DFT results

| Formula | Symmetry | Method | Volume [Å³/atom] | experimental value |
|---|---|---|---|---|
| Sr2ZrTiO6 | P4/mmm, no. 123 | DFT (LDA) | 12.6 | - |
| Ga2AlAs2N | Pm, no. 6 | PET-OMat-S (machine-learned potential) | 18.7 | - |
| TiVO4 | Pmc21, no. 26 | DFT-PBE | 16.5 | - |
| Cu4SO | P-43m, no. 215 | DFT (r2SCAN) | 15.8 | - |
| Ta2NbN3 | R32, no. 155 | PET-OMAD-S (machine-learned potential) | 10.6 | - |
| TiO2 | P6222, no. 180 | WC | 19.7 | TiO2 (P42/mnm): volume 10.39 Å³/atom (diffraction) |
| FePt2Ni | Pmmm, no. 47 | MACE-MPA-0 (machine-learned potential) | 13.7 | - |
| WTiO4 | Pmma, no. 51 | WC | 11.3 | - |
| GeSi2C2Sn | P3m1 | SevenNet-0 (machine-learned potential) | 15.7 | - |
| HfSn3Zr4S16 | C2/m, no. 12 | PET-MAD-S 1.6+D3(BJ) (machine-learned potential) | 22.9 | - |
| fct CoPt | - | DFT-PBE | 13.5 | volume 13.34 Å³/atom (diffraction) |
| cubic CsPbBr3 | Pm-3m | PET-MAD-S 1.6+D3(BJ) (machine-learned potential) | 41.1 | volume 40.45 Å³/atom (diffraction) |
| IrPd2NiSi2 | P3m1 | DFT-PBEsol | 13.7 | - |
| In2GaAlSb4 | Pm, no. 6 | DFT-PBE | 33.3 | - |
| InSb3Te6 | Cm | PBE+D3 | 32.6 | - |
| NiAs-type NiTe | P63/mmc | DFT-PBEsol | 17.6 | volume 18.15 Å³/atom (diffraction) |